Simulation summary

Task: estimate the GGA-PBEsol result for zinc on the iron site (Zn(Fe)) (next to 8 Fe) in Fe-Co compound Fe7Co (Im-3m, cubic) (14.3% Zn doping).
Answer: cell length a 5.652 angstrom, ⟨d⟩ from the doped site to its 8 NNs 2.448 angstrom and relative change in volume per atom 2.964 %

Task: estimate the GGA-PBEsol result for a neutral V interstitial in ZrVSe4 (Pc) (24-atom cell).
Answer: electronic density of states near the Fermi level (within about 0.4 eV) 0.435 states/eV per atom, spin polarization P close to the Fermi level 68.30 %, net spin magnetic moment per cell 8.933 μ_B and maximum atom-resolved spin moment 1.762 μ_B

Task: estimate the PBE+D3(BJ) result for a nanosheet of InS (indium monosulfide) (P6_3/mmc, hexagonal) (1 monolayer).
Answer: theoretical Eg 1.9 eV
Experimentally, bulk InS (orthorhombic, Pnnm) has a band gap of 2.11 eV (single crystal, 10 K, optical absorption).

Q: What does GGA-PBEsol give for Cd4ZnS3Se2 (Imm2)?
A: The electron effective mass is 0.09 m_0.

Task: estimate the GGA-PBE result for the (010) surface plane of yttrium scandium indium nitride YScInN3 (Imm2, orthorhombic) (4.7 Å thick film).
Answer: γ_surf 0.8 J/m^2

Task: estimate the HSE06@PBE result for InAlPAs (R3m).
Answer: theoretical largest energy gap near the Fermi level 1.268 eV and theoretical occupied-unoccupied gap 1.268 eV

Task: estimate the r²SCAN result for a (101)-oriented film of calcium iron phosphide CaFe2P2 (thickness ~7 Å, Sb replacing the outermost P atoms).
Answer: total magnetic moment per atom 0.9 Bohr magnetons per atom

Task: estimate the r²SCAN result for neutral antisite magnesium on the aluminum sublattice (Mg(Al)) in magnesium indium aluminum oxide MgInAlO4 (R3m, rhombohedral) (vs. pure elements, 28 atoms/cell) (remark: doubtful: it includes the strain energy of another functional's geometry).
Answer: E_f 3.3 eV

Q: What does PBEsol+U+D3 give for Cu substituting for Mg in perovskite KMgF3 (Pm-3m) (1 in 8)?
A: The net spin magnetic moment per cell is 1 μ_B and the maximum atom-resolved spin moment is 0.749 μ_B.

Task: estimate the LAK result for Zn substituting for Tl in TlIn (R-3m) (1 in 16) (remark: doubtful: it includes the strain energy of another functional's geometry).
Answer: substitution energy E_sub 0.4 eV

Task: estimate the HSE06@PBE result for the (11-20) surface plane of ZnSiN2 (zinc silicon nitride) (P3m1, trigonal) (4.6 Å thick film).
Answer: IP 6.6 eV

Task: estimate the RPBE result for the potassium iron selenide KFeSe2 (C2/c, monoclinic).
Answer: theoretical largest energy gap near the Fermi level 0.558 eV and theoretical occupied-unoccupied gap 0.558 eV

Q: What does GGA-PBE give for a neutral Se-on-W antisite (next to 3 Se and 3 Te) in W2Se3Te (P3m1) (24-atom cell)?
A: The theoretical occupied-unoccupied gap is 0.000 eV.

Q: What does GGA-PBE give for the (100) surface of Zn5S2Se2Te (Imm2) (4.0 Å film)?
A: The IP is 5.1 eV.

Q: What does GGA-PBEsol give for a sheet of SnGeTeSe (remark: doubtful)?
A: The conduction band minimum below the vacuum level is 3.4 eV.

Q: What does PET-OMAD-S (machine-learned potential) give for zinc-blende Si0.5Ge0.5 (F-43m, cubic)?
A: The G_Hill is 46.31 GPa, the Hill Young's modulus EH is 115.7 GPa, the C11 is 121.0 GPa, the C12 is 54.57 GPa, the C44 is 57.87 GPa and the isotropic Poisson ratio (VRH) is 0.249.